r2SCAN+rVV10 run on PbB4O7 [Pmn21] finished: net moment = 0.00 μB/atom
r2SCAN run on LaPd5 [P6/mmm], (21-31) surface finished: work function = 4.27 eV
r2SCAN+rVV10 run on RbLiSe [P4/nmm] finished: density = 3.65 g/cm³, energy above competing phases = -52 meV/atom, cohesive energy = 3.11 eV/atom
r2SCAN+rVV10 run on AgIn2Se4 [I-4] finished: spin polarisation of the current, negative for the minority spin = 0.00 %, root-mean-square Fermi velocity = 2.85 10⁵ m/s, lowest plasma frequency of any direction = 2.39 eV, resistivity times mean free path = 24.9 10⁻¹⁶ Ω m², resistivity times mean free path, along the best axis = 23.6 10⁻¹⁶ Ω m², resistivity times mean free path, along the worst axis = 25.7 10⁻¹⁶ Ω m²
r2SCAN run on BiSbTeSe2 [R3m] finished: computed band gap = 0.75 eV; vs experiment: BiSbTeSe2 (alloy, R-3m): band gap 0.26 eV (5 K, onset of infrared transmittance)
r2SCAN run on rock-salt YAs [Fm-3m] finished: bulk modulus = 82 GPa
r2SCAN+rVV10 run on ZnCN2 [R-3m] finished: bulk modulus = 129 GPa
HSE06+D3 run on FeHfCl6 [P-31c] finished: computed band gap = 3.72 eV
G0W0 from r2SCAN run on BaNdGaO4 [I4mm] (remark: 4f levels left out) finished: computed excess of the least direct gap over the band gap by G0W0, before the exciton = 0.22 eV
r2SCAN run on (101) MnFe8 surface [I4/mmm] finished: surface energy = 2.38 J/m2
G0W0 from r2SCAN (with r2SCAN's spin-orbit coupling added) run on Mg2GaSbN4 [Pmn21] finished: computed least direct gap by G0W0 with spin-orbit coupling = 3.01 eV, computed excess of the least direct gap over the band gap by G0W0 with spin-orbit coupling = 0.00 eV
r2SCAN+DMFT at 600 K with a fixed double counting, paramagnetic, with an assumed rate for phonons run on Fe3Ni2 [P4/mmm] finished: resistivity at 600 K by DMFT = 74 μΩ cm, Seebeck coefficient at 600 K by DMFT = -3.4 μV/K
r2SCAN run on V3Sn [Pm-3n] finished: net moment = 0.00 μB/atom
Boltzmann equation in r2SCAN+rVV10 run on HgGaSbTe [R3m] finished: share of the lattice thermal conductivity that is tunnelling between modes at 300 K by the Boltzmann equation in r2SCAN = 4.17 %, mean width of the phonons, as a share of their frequency, at 300 K by the Boltzmann equation in r2SCAN = 4.49 %
r2SCAN+rVV10 run on CuBSeS [Cc], (010) surface finished: ionization energy = 5.37 eV
Meep, on r2SCAN run on ScZrBi [I4/mmm] finished: wire-grid extinction ratio at 248 nm = 32.1 dB, wire-grid transmittance at 248 nm = 47 %
HSE06 run on Li5NbO5 [C2/m] finished: computed least direct gap = 5.15 eV
r2SCAN, with independent particles run on FeIr7 [Fm-3m] finished: film's extinction coefficient k at 365 nm = 3.89, film's refractive index n at 365 nm = 1.86
HSE06 run on BiScO4 [P2/c] finished: computed band gap = 2.56 eV
an optimally tuned hybrid with spin-orbit coupling run on Ba2Si5N8 [Pmn2_1] finished: computed band gap = 4.67 eV; vs experiment: optical gap 4.43 eV (at an unstated temperature, by diffuse reflection, on a powder)
r2SCAN run on MnTaO4 [P21/c] finished: net moment = 0.00 μB/atom
r2SCAN+U run on Mg2VO3 [P-3m1] finished: free path beyond which half of the heat is carried at 300 K by the Boltzmann equation in r2SCAN+U = 27.3 nm, share of the heat-carrying phonons' scattering that is by four-phonon collisions at 300 K by the Boltzmann equation in r2SCAN+U = 7.0 %
PBEsol run on α-WB finished: volume = 10.3 Å³/atom; vs experiment: volume 10.27 Å³/atom (diffraction)
Meep, on r2SCAN run on FeSi-type CoGe finished: wire-grid extinction ratio at 193 nm = 24.2 dB, wire-grid transmittance at 193 nm = 39 %